Calculated properties

| crystal | symmetry | case | experiment | functional | remark | volume [Å³ per atom] |
|---|---|---|---|---|---|---|
| In2ScLuN4 | Cm, monoclinic | - | - | LAK | - | 12.9 |
| L10 PdPt | P4/mmm, tetragonal | ε_biax = +1.5% in the (001) plane | - | PET-OMat-S (machine-learned potential) | - | 15.5 |
| tetragonal tin(II) oxide | - | ε_biax = -2% in the (001) plane | unstrained SnO (P4/nmm): volume 17.48 Å³/atom (diffraction) | vdW-DF | doubtful: it relaxed to a cell whose proportions differ from the given one's by over 8% | 20.9 |
| sodium tetrafluoroscandate | R-3m, rhombohedral | - | NaScF4 (P31): volume 12.50 Å³/atom (293 K, diffraction) | GGA-PBE | - | 12.7 |
| B2 AgCd | - | - | volume 18.46 Å³/atom (diffraction) | LDA | - | 17.7 |
| ZnPbSSe | R3m, rhombohedral | - | - | GGA-PBE | - | 29.7 |
| titanium orthosilicate | R-3m, rhombohedral | at 2 GPa | - | SevenNet-l3i5 (machine-learned potential) | - | 20.2 |
| ZnHfP2 | R3m | at 4 GPa | - | LAK | - | 22.4 |
| Cd2Ga2O5 | P-3m1 | at 4 GPa | - | rev-vdW-DF2 | - | 11.4 |
| Mo2S3Se | P3m1, trigonal | - | - | PBE+D3(BJ) | - | 17.8 |
| Bi2Sb2Se3Te3 | R3m, rhombohedral | ε_biax = -1% in the (0001) plane | - | PBE+D3(BJ) | - | 29.5 |
| AlInP2 | P-4m2, tetragonal | - | - | GGA-PBEsol | - | 22.7 |
| GeSi3 | P-4m2, tetragonal | ε_biax = +2.4% in the (100) plane | - | Tersoff (force field) | - | 21.3 |
| cubic KCdF3 | Pm-3m | - | KCdF3 (Pnma): volume 16.13 Å³/atom (diffraction) | GGA-PBE | - | 17.9 |
| half-Heusler titanium cobalt antimonide | - | ε_biax = +1.2% in the (111) plane | - | GGA-PBE | - | 17.3 |
| h-boron nitride | - | - | volume 9.04 Å³/atom (diffraction) | LDA | - | 8.8 |